Compound, Symmetry, Functional, Remark, Result, measured
NaCuFe2Se4, No. 4, r²SCAN, -, max. atomic moment 3.45 Bohr magnetons; magnetization 0.00 T; energy change from FM to the most stable non-FM ordering -435 meV per magnetic atom, -
Cs2FeO(AsO4), No. 20, r2SCAN+U, -, max. atomic moment 3.72 Bohr magnetons; magnetization 0.00 T; energy change from FM to the most stable non-FM ordering -205 meV per magnetic atom, -
NaCuF4, No. 14, r²SCAN, -, max. atomic moment 1.14 Bohr magnetons; magnetization 0.00 T; energy change from FM to the most stable non-FM ordering -131 meV per magnetic atom, -
NaBe2N2, No. 140, r²SCAN, -, max. atomic moment 0.32 Bohr magnetons; magnetization 0.22 T; absolute spin polarisation at the Fermi level 100 %; energy change from FM to the most stable non-FM ordering 23 meV per magnetic atom, -
BiMnO3, No. 148, r2SCAN+U, -, max. atomic moment 4.07 Bohr magnetons; magnetization 0.75 T, "BiMnO3 (monoclinic distorted perovskite, C2/c): saturation moment per atom 0.784 μB (magnetization); BiMnO3 (monoclinic perovskite, C2): ordered moment 3.2 μB (for Mn, 20 K, neutron powder diffraction)"
Fe2Sc2Mo2O13, No. 149, r²SCAN, the magnetic order is undecided, max. atomic moment 3.76 Bohr magnetons; magnetization 0.09 T; energy change from FM to the most stable non-FM ordering -56 meV per magnetic atom, -
LaCo2Ga, No. 51, PBE, -, max. atomic moment 1.17 Bohr magnetons; magnetization 0.30 T; absolute spin polarisation at the Fermi level 61 %; energy change from FM to the most stable non-FM ordering 5 meV per magnetic atom, -
BaSrRu2O6, No. 139, r²SCAN, -, max. atomic moment 1.19 Bohr magnetons; magnetization 0.39 T; absolute spin polarisation at the Fermi level 65 %; energy change from FM to the most stable non-FM ordering 18 meV per magnetic atom, -